Computed values

crystal	space group	case	theory	remark	result	observed
NaInPH	P6_3mc	-	PET-MAD-S 1.6 (machine-learned potential)	-	bulk modulus K 32 GPa	-
Mg2CdZnS4	Cm	-	r2SCAN	-	cell volume per atom 22.4 Å^3/atom	-
MoNb2C	Cmcm	-	r2SCAN	-	cell volume per atom 14.1 Å^3/atom	-
delafossite silver indium oxide	-	under biaxial strain of -3% in the (11-20) plane, other dimensions fixed	PBEsol	-	calculated energy gap 0.46 eV	unstrained AgInO2 (α, delafossite, R-3m): band gap 1.92 eV
TaPd5Si	P4/mmm	-	PBEsol	-	formation energy from the elements -0.56 eV atom⁻¹	-
PtI2Br	C2/c	+1% biaxial strain parallel to (001)	HSE06	-	cell volume per atom 36.6 Å^3/atom	-
Zn4ScAlO7	P6_3/mmc	-	LDA	-	calculated E_g (direct) 1.868 eV	-
C4H5IN2O	P-1	at 2 GPa	r2SCAN+D3(BJ)	-	cell volume per atom 10.5 Å^3/atom	C4H5IN2O (P-1) at ambient pressure: volume 12.42 Å³/atom (296 K, diffraction)
normal spinel magnesium aluminium oxide	-	+0.75% [111] uniaxial strain	HSE06+BSE	-	power reflection coefficient at 589 nm 7.832 %; refractive index n (λ = 589 nm) 1.777	unstrained MgAl2O4 (cubic spinel, Fd-3m): refractive index 1.72 (ceramic)
B4BiAsSb2	Amm2	-	vdW-DF2	doubtful: the gap is so narrow that the bands may be inverted	harmonic mean of the directional hole effective masses 0.163 m_0	-
TiFePt2	I4/mmm	-	PET-OMat-S (machine-learned potential)	-	isotropic shear modulus μ (Hill approximation) 97.44 GPa; E_Hill 243.2 GPa; stiffness matrix element C11 230.5 GPa; stiffness matrix element C12 128.3 GPa; stiffness matrix element C13 107.8 GPa; stiffness matrix element C33 301.9 GPa	-
C2N2O3	Pnma	-	r2SCAN+D3(BJ)	-	ρ_calc 1.719 g/cm³; mean nearest-neighbour (NN) spacing 1.242 Å; lattice constant a 7.176 Å; cell length b 12.19 Å; lattice parameter c 4.418 Å; average distance from the O site to the atoms in its nearest-neighbour shell 1.384 Å	-
UMn2Ge2	I4/mmm	-	AM05	-	DOS near E_F (about ±0.2 eV) 1.686 states/eV per atom; near-E_F spin polarization 61.17 %; largest atomic spin magnetic moment 1.887 Bohr magnetons	-
NiIn5	P4/mmm	-	LDA	doubtful: it includes the strain energy of another functional's geometry	formation energy from the elements 0.01 eV atom⁻¹	-
C4Cl3CoO4Ge	R3	at 0.5 GPa	r2SCAN+D3(BJ)	-	average electron effective mass 2.33 m_0	-
CaNi4Ga3	R-3m	-	PBEsol	-	cell volume per atom 14.5 Å^3/atom	-
ZrPt8	I4/mmm	-	vdW-DF-cx	doubtful: it includes the strain energy of another functional's geometry	formation energy from the elements -0.53 eV atom⁻¹	-
Pd4FeNi4	I4/mmm	-	SevenNet-0 (machine-learned potential)	-	bulk modulus K 166 GPa	-
Cs2InBiBr6	Fm-3m	under biaxial strain of +2% in the (001) plane, other dimensions fixed	HSE06	-	mean nearest-neighbour (NN) spacing 3.170 Å; shortest bond length from Bi to its first coordination sphere 2.858 Å; first-shell Bi bond distance (max.) 2.878 Å	-
CuGaSeTe	R3m	-	r2SCAN	-	lattice constant a 4.162 Å; lattice parameter c 20.01 Å; ρ_calc 5.641 g/cm³; mean nearest-neighbour (NN) spacing 2.490 Å	-
NbCr2Se5S	Cm	+0.5% [010] uniaxial strain	PBEsol+DMFT	-	calculated energy gap 0.00 eV	-
GaAlAsSb	P3m1	lattice parameters set to GaAlPSb values	LDA	-	isotropic shear modulus μ (Hill approximation) 35.88 GPa; E_Hill 93.39 GPa; stiffness matrix element C11 128.5 GPa; stiffness matrix element C12 56.27 GPa; stiffness matrix element C13 43.59 GPa; stiffness matrix element C33 162.7 GPa	-
Sr2HfIrO6	C2/m	-	PBEsol	without LO-TO splitting	maximum zone-center phonon frequency (no LO-TO splitting) 822 cm⁻¹	-
Li3MgO	Pm-3m	-	HSE06	-	Poisson's ratio (Hill) 0.340; polycrystalline longitudinal sound velocity 6.194 km/s; v_t (polycrystal) 3.051 km/s; Debye temperature (elastic) 425.6 K	-